Sn2Nb(010) surface [Fddd, orthorhombic], t_film = 7.4 Å by r2SCAN+rVV10 → work function Φ 4.19 eV
AgCoV(100) surface [Imm2, orthorhombic], t_film = 7.4 Å by LDA (remark: doubtful) → density of states within about 0.2 eV of the Fermi energy 1.129 states/eV per atom
Si5C2Ge3 [Cm, monoclinic], substitutional In impurity at the Si site (site 2 of 5), substituted fraction x = 1/15 by GGA-PBEsol → density of states within about 0.4 eV of the Fermi energy 0.140 states/eV per atom
WHfLi2O6 [R3, rhombohedral], substitutional Sc impurity at the Hf site, substituted fraction x = 1/4 by GGA-PBE → maximum local spin moment 0.113 Bohr magnetons
α-GeSe [Pnma] by rev-vdW-DF2 → a-axis length 10.98 Å, unit-cell parameter b 3.885 Å, c lattice constant 4.389 Å, mass per unit volume 5.379 g/cm^3, mean distance to the closest neighbouring atom 2.589 Å, avg. interlayer spacing 5.490 Å; vs lab value: a = 10.818, b = 3.833, c = 4.388 Å (powder XRD, on the paper's own axes), density = 5.6 g/cm³ (orthorhombic, 298 K)
Ni3Cr(100) surface [I4/mmm, tetragonal], t_film = 6.9 Å by GGA-PBE (remark: not the ground state) → density of states within about 0.2 eV of the Fermi energy 1.260 states/eV per atom, spin polarization near the Fermi level 21.07 %, maximum local spin moment 2.897 Bohr magnetons
thorium tritelluride (ThTe3) [P21/m, monoclinic], two-dimensional crystal, 1-layer by HSE → CBM depth below vacuum 4.48 eV
AlGaNP(11-20) surface [P3m1, trigonal], t_film = 7.0 Å by LDA → CBM depth below vacuum 4.49 eV
aluminium nitride (AlN) [F-43m, cubic], (110) surface plane, t_film = 9.3 Å by HSE06@PBE → CBM depth below vacuum 2.76 eV; vs lab value: AlN (phase not stated): electron affinity = 1.9 eV (clean surface, approximate)
galena (PbS) [Fm-3m], (001) surface, 9.0 Å film by HSE06@PBE → ionization potential (IP) 4.87 eV; vs lab value: PbS (Fm-3m): ionisation energy = 5 eV (photoemission threshold)
Cd5HgS5Se [P3m1], neutral Cd vacancy (site 1 of 5), 36-atom cell by r²SCAN (remark: doubtful: the moment doesn't fit the electron count, so bands are partly filled on this k-mesh) → total spin moment per cell 0.875 Bohr magnetons, maximum local spin moment 0.104 Bohr magnetons
GeC7 [P-43m] by GGA-PBEsol (remark: doubtful: it includes the strain energy of another functional's geometry) → enthalpy of mixing ΔH_mix with respect to pure Fd-3m carbon and Fd-3m germanium 726.3 meV atom⁻¹
β-gallium monosulfide [P63/mmc, hexagonal], two-dimensional crystal, 1-layer by r²SCAN → CBM depth below vacuum 3.69 eV
Sn2CdTe3(10-10) surface [P-3m1, trigonal], t_film = 11.6 Å by GGA-PBE → theoretical band-gap energy 0.34 eV
InGaSe2 [Cm], sheet, 1 layer by HSE06@PBE → theoretical band-gap energy 2.37 eV
MoW3Si8(010) surface [Cmmm, orthorhombic], t_film = 7.9 Å by GGA-PBE → work function Φ 4.46 eV
GaInS2 [P63mc, hexagonal], two-dimensional crystal, 1-layer by HSE06+D3(BJ) → theoretical band-gap energy 2.94 eV
graphite (carbon) [P63/mmc, hexagonal], two-dimensional crystal, 3L by rVV10 → mean distance to the closest neighbouring atom 1.426 Å, height difference Δz between the highest and lowest atoms 6.830 Å, avg. interlayer spacing 3.415 Å
Rb2ClI [P4/mmm], S substituting for Cl, 1 in 8 by r²SCAN → total spin moment per cell 1 Bohr magnetons, maximum local spin moment 0.488 Bohr magnetons
antifluorite disodium telluride(111) surface, t_film = 12.3 Å by PBE0@PBE → theoretical minimum direct band gap 3.711 eV
Ga8PtAg [C222, orthorhombic] by GGA-PBEsol → mean atomic volume 17.8 Å³ per atom
MoW2S3Se3 [Cm, monoclinic], two-dimensional crystal, 1-layer by optB86b-vdW (remark: doubtful: it includes the strain energy of another functional's geometry) → enthalpy of formation -0.72 eV per atom
silver gallium ditelluride (AgGaTe2) [I-42d, tetragonal] by r²SCAN → incompressibility 46 GPa; vs lab value: bulk modulus = 41.21 GPa (powder)
TiHf3C4(110) surface [P4/mmm, tetragonal], t_film = 11.4 Å by PET-MAD-S 1.6 (machine-learned potential) → surface energy σ 1.80 J/m2